Formula	Symmetry	Case	lab value	Functional	Result
AlCu2InO4	P-3m1	-1.6% biaxial strain in the (0001) plane	-	PBE+D3(BJ)	frequency of the lowest Γ-point optical mode (negative values denote imaginary frequencies) 37.23 cm^-1
BaClPTi	R3m	-	-	PET-OMat-S (machine-learned potential)	frequency of the lowest Γ-point optical mode (negative values denote imaginary frequencies) 83.34 cm^-1
Cu8HfSc3	R3m	-	-	PET-OMat-S (machine-learned potential)	frequency of the lowest Γ-point optical mode (negative values denote imaginary frequencies) 50.17 cm^-1
NaSr2SiI	P4mm	-2% uniaxial strain along [001]	-	PBEsol	frequency of the lowest Γ-point optical mode (negative values denote imaginary frequencies) 40.97 cm^-1
BiNaS2	R-3m	-	-	PBEsol	frequency of the lowest Γ-point optical mode (negative values denote imaginary frequencies) 92.35 cm^-1; relative permittivity ε_r (electronic contribution, averaged over directions) 8.644; static refractive index n(0) averaged over directions 2.940
tetragonal SrC2	I4/mmm	+2% uniaxial strain along [001]	-	PBE	frequency of the lowest Γ-point optical mode (negative values denote imaginary frequencies) 191.1 cm^-1
HfO4Sn	P-4m2	-	-	vdW-DF-cx	frequency of the lowest Γ-point optical mode (negative values denote imaginary frequencies) 33.47 cm^-1
NaCl-type SeSn	-	+1.5% uniaxial strain along [001]	-	LDA	frequency of the lowest Γ-point optical mode (negative values denote imaginary frequencies) 15.43 cm^-1
Al2Cd3O8Si	Cm	-	-	SevenNet-0 (machine-learned potential)	frequency of the lowest Γ-point optical mode (negative values denote imaginary frequencies) -260.8 cm^-1
BiSbSe3	-	sheet	-	WC	frequency of the lowest Γ-point optical mode (negative values denote imaginary frequencies) 47.48 cm^-1
LiZnN	F-43m	+1.6% biaxial strain in the (110) plane, other dimensions held	-	PBE+D3	frequency of the lowest Γ-point optical mode (negative values denote imaginary frequencies) 300.9 cm^-1
C15 Laves phase BaPd2	Fd-3m	-	-	PBE	frequency of the lowest Γ-point optical mode (negative values denote imaginary frequencies) 81.34 cm^-1
Mg3ZnO4	Cmmm	-1% biaxial strain in the (001) plane	-	PBEsol	frequency of the lowest Γ-point optical mode (negative values denote imaginary frequencies) 160.5 cm^-1
ordered Ga0.5Al0.5P	P-4m2	+3% uniaxial strain along [100]	-	PBEsol	frequency of the lowest Γ-point optical mode (negative values denote imaginary frequencies) 118.9 cm^-1
LaO4ScZn	I4mm	-	-	SevenNet-l3i5 (machine-learned potential)	frequency of the lowest Γ-point optical mode (negative values denote imaginary frequencies) -196.6 cm^-1
B1 NZr	-	+1.5% uniaxial strain along [001]	-	r2SCAN	frequency of the lowest Γ-point optical mode (negative values denote imaginary frequencies) 450.0 cm^-1
ClMg2P	P3m1	-	-	PET-MAD-S 1.6 (machine-learned potential)	frequency of the lowest Γ-point optical mode (negative values denote imaginary frequencies) 94.66 cm^-1
ordered KCl0.8I0.2	P4/mmm	-	-	PET-MAD-S 1.6 (machine-learned potential)	frequency of the lowest Γ-point optical mode (negative values denote imaginary frequencies) -48.68 cm^-1
β-Si3N4	P63/m	-	electronic permittivity 4	PBE	frequency of the lowest Γ-point optical mode (negative values denote imaginary frequencies) 176.6 cm^-1; relative permittivity ε_r (electronic contribution, averaged over directions) 4.281
Al2TaZr	P3m1	-	-	PET-MAD-S 1.6 (machine-learned potential)	frequency of the lowest Γ-point optical mode (negative values denote imaginary frequencies) -30.75 cm^-1
MgSn2Te8Zn5	P3m1	-	-	PET-MAD-S 1.6 (machine-learned potential)	frequency of the lowest Γ-point optical mode (negative values denote imaginary frequencies) -51.93 cm^-1
Pb2TaSnO6	P4/mmm	-	-	MACE-MPA-0 (machine-learned potential)	frequency of the lowest Γ-point optical mode (negative values denote imaginary frequencies) -98.87 cm^-1
Al2AsN	Pmn21	-	-	PBE	frequency of the lowest Γ-point optical mode (negative values denote imaginary frequencies) 91.82 cm^-1
CdGa5P4	R3m	-	-	SevenNet-0 (machine-learned potential)	frequency of the lowest Γ-point optical mode (negative values denote imaginary frequencies) 33.01 cm^-1